Calculated properties

(111)-oriented antifluorite Mg2C surface, 12.5 Å thin film by DFT (LDA) → calculated E_g 1.0 eV
wolframite-type MgMoO4 (space group P2/c), (110) surface, 7.2 Å film by r2SCAN+rVV10 → calculated E_g 3.3 eV; vs experimental value: MgMoO4 (C2/m): optical gap = 4.97 eV (the energy at which the edge's Urbach tails converge, from 100 to 500 K, by optical absorption, on a single crystal)
ordered GaTe0.5Se0.5 (space group P2/m) by HSE06+D3 → calculated E_g 1.1 eV; vs experimental value: GaTe0.5Se0.5 (alloy, monoclinic, C2/m): band gap = 1.8 eV (nanostructure, photoluminescence)
SnS (space group Cmc2_1) by r2SCAN+rVV10 → calculated E_g 1.1 eV; vs experimental value: SnS (orthorhombic (GeS-type, Pnma)): band gap = 1.09 eV (single crystal, 300 K, optical absorption)
KNaPtAs2 (space group Cmcm) by hybrid DFT (HSE06) → calculated E_g 1.1 eV
Al2Ge2O7 (space group P2_1/c) by HSEsol → calculated E_g 5.3 eV
CuNaRbP (space group P2_1/m) by DFT (r2SCAN) → calculated E_g 1.1 eV
Mo2Hf2C3 (space group C2/m) by hybrid DFT (HSE06) → calculated E_g 0.0 eV
KEuPdO3 (space group C2/m), (100) surface, 18.9 Å film by HISS → calculated E_g 3.1 eV
(001)-oriented Ti3Ta2C5 surface (space group Immm), 7.7 Å thin film by hybrid DFT (HSE06) → calculated E_g 0.0 eV
SnRuMn2 (space group F-43m) by hybrid DFT (HSE06) → calculated E_g 0.0 eV
Ge3Se4 (space group C2/m) by PBEsol+D3(BJ) → calculated E_g 0.0 eV
(100)-oriented CuLaO3 surface (space group P2_1/c), 12.8 Å thin film by HISS → calculated E_g 3.5 eV
(010)-oriented BiSn3Au6 surface (space group Cmc2_1), 10.8 Å thin film by HISS → calculated E_g 0.0 eV
(11-20)-oriented Sr3SSe2 surface (space group P-3m1), 4.3 Å thin film by hybrid DFT (HSE06) → calculated E_g 3.3 eV
(110)-oriented Sb2OS2 surface (space group Cmc2_1), 11.1 Å thin film by DFT (r2SCAN) → calculated E_g 1.8 eV
(110)-oriented Al4Pd5Mg surface (space group P4/mmm), 6.4 Å thin film by DFT (r2SCAN) → calculated E_g 0.0 eV
Ni3ZrGe2 (space group P6_3/mmc) by hybrid DFT (HSE06) → calculated E_g 0.0 eV
(110)-oriented Ag4Zr surface (space group I4/m), 13.9 Å thin film by hybrid DFT (HSE06) → calculated E_g 0.0 eV
(10-10)-oriented Pd6Ge2As surface (space group P-62m), 17.8 Å thin film by HSE03 → calculated E_g 0.0 eV
TaZn8 (space group I4/mmm), (100) surface, 8.2 Å film by hybrid DFT (HSE06) → calculated E_g 0.0 eV
Ba2SrCa (space group P4mm), (110) surface, 10.1 Å film by hybrid DFT (HSE06) → calculated E_g 0.0 eV
Cs2TlMnCl6 (space group Fm-3m), (110) surface, 11.2 Å film by HSE12s → calculated E_g 0.0 eV
(11-20)-oriented BiGaCsH surface (space group P3m1), 11.3 Å thin film by MGGAC → calculated E_g 1.7 eV